First-principles data

r2SCAN predicts that the (010) surface of Cd2HgS2Se in Cm (6.2 Å film) has an ionization energy of 5.90 eV.
MACE-MPA-0 (machine-learned potential) predicts that Li3Cd in Pm-3m has a shear modulus (VRH average) of 10.45 GPa, a VRH Young's modulus of 27.17 GPa and a νH of 0.300.
PBE0 gives a neutral missing In atom in InAl3N4 in P3m1 (32-atom supercell) (remark: doubtful) a net magnetic moment of the simulation cell (spin only) of 0.500 μB and a largest single-site spin moment (m_max) of 0.270 μB.
PBEsol predicts that a slab cut parallel to the (001) plane of CaSi (thickness ~10 Å, Sr replacing the outermost Ca atoms) has a mean NN distance of 2.736 Å, a thickness between the outermost atoms of 8.574 Å and a substituent–host nearest-neighbor distance in the film of 3.130 Å.
r2SCAN predicts that Ni in Fm-3m has a mean atomic volume of 10.5 Å³/atom. In the lab, it shows a volume of 10.94 Å³/atom (diffraction).
HSE06@PBE gives an atomically thin sheet of MoSeTe in P6_3mc (1L nanosheet) a calculated smallest direct gap of 1.891 eV.
HSE06@PBE predicts that a neutral missing Se atom (site 2 of 2) in Bi3SbSe2Te4 in Cm (30-atom supercell) has a calculated largest gap near EF of 0.445 eV and a calculated electronic gap between occupied and empty levels of 0.445 eV.
PET-MAD-S 1.6 (machine-learned potential) gives the InGaN2(010) surface in Cm (film thickness 8.4 Å) a γ_surf of 1.55 J m-2.
PBE predicts that the (11-20) surface of PtSeTe in P3m1 (3.9 Å film) has an ionization energy of 4.21 eV.
r2SCAN predicts that a neutral missing Al atom (site 3 of 5) in GaAl5P6 in Cm (36-atom supercell) has an average displacement of first-nearest-neighbor atoms away from the defect site of 0.010 Å and a largest atomic shift in the host crystal of 0.035 Å.
PBE predicts that the FePtNi(11-20) surface in P3m1 (film thickness 4.0 Å) has a mean NN distance of 2.443 Å, a distance between the top and bottom atomic planes of the slab of 2.697 Å and a shortest interatomic contact of 2.295 Å.
PBE gives a neutral Li-on-Nb antisite in Li2TaNbO6 in R3 (40-atom cell) an average displacement of first-nearest-neighbor atoms away from the defect site of 0.134 Å and a largest atomic shift in the host crystal of 0.224 Å.
PBEsol gives the Mg3SSe2(100) surface in I-4m2 (film thickness 8.3 Å) a mean NN distance of 2.461 Å, a distance between the top and bottom atomic planes of the slab of 6.573 Å and a shortest interatomic contact of 2.383 Å.
PBE gives NaScZn4N4 in P2/m (remark: doubtful: it includes the strain energy of another functional's geometry) a ΔEf of -0.43 eV atom⁻¹.
MACE-MPA-0 (machine-learned potential) predicts that SrPt3O4 in Pm-3n has a ΔEf of -1.15 eV atom⁻¹.
PBE predicts that Co2Ni3Cu in Cm has an average nearest-neighbor distance around Co (CN = 12) of 2.494 Å and an average nearest-neighbor distance around Ni (CN = 12) of 2.501 Å.
LDA gives PbSi7 in R3m a DOS near EF (about ±0.2 eV) of 0.148 states/eV per atom.
BLYP predicts that Cu substituting for Hg in HgCr2S4 in I41/amd (1 in 4) (remark: doubtful) has a DOS near EF (about ±0.4 eV) of 0.188 states/eV per atom and a spin polarization near the Fermi level of 83.49 %.
PBE+D3(BJ) predicts that an atomically thin sheet of WSSe in P-3m1 (1L nanosheet) (remark: doubtful) has an ionization energy of 5.02 eV.
LDA predicts that MnFe in Pm-3m has a mean atomic volume of 10.3 Å³/atom.
PBEsol predicts that the wurtzite HgSe(11-20) surface in P6_3mc (film thickness 4.3 Å) has a mean NN distance of 2.552 Å, a distance between the top and bottom atomic planes of the slab of 2.595 Å and a shortest interatomic contact of 2.552 Å.
MACE-MPA-0 (machine-learned potential) gives MnPtAs in F-43m a mean atomic volume of 18.1 Å³/atom.
PBE gives the (110) surface of rock-salt TiC in Fm-3m (12.3 Å film) a γ_surf of 3.60 J m-2. When TiC (Fm-3m) is measured, the mean surface energy is 1.19 J/m² (face).
PBEsol predicts that full-Heusler LiIrGa2 has a mean atomic volume of 13.7 Å³/atom. In the lab, it shows a volume of 13.53 Å³/atom (diffraction).
PBEsol gives BaSn5 in P6/mmm a ΔEf of -0.37 eV atom⁻¹.
vdW-DF gives the AlCu(11-20) surface in R-3m (film thickness 8.3 Å) a γ_surf of 1.06 J m-2.
PBEsol gives Se substituting for As (next to 2 Hf and 4 Mo) in HfMoAs2 in Imm2 (1 in 18) a cell length a of 3.347 Å, a unit-cell edge length b of 3.529 Å, a c lattice constant of 11.74 Å, a mean distance between the dopant and its 6 nearest neighbours of 2.629 Å and a ΔV/V (per-atom volumes) of 0.063 %.
r2SCAN gives the (100) surface of CoNi2Si6 in Immm (7.5 Å film) a calculated band-gap energy of 0.00 eV.
PBE gives the chalcopyrite AgInSe2(110) surface in I-42d (film thickness 8.6 Å) an electron affinity χ of 4.50 eV.
SevenNet-l3i5 (machine-learned potential) gives Sn2Ge2HfSi3O16 in Pmm2 a largest normal-mode wavenumber at the simulation cell's Brillouin-zone center of 909.9 1/cm.
AM05 predicts that PtNi2Cu2Al5 in P3m1 has a DOS near EF (about ±0.4 eV) of 0.314 states/eV per atom.
LDA predicts that an atomically thin sheet of Janus SnSSe in P3m1 (3L) has a calculated smallest direct gap of 0.997 eV.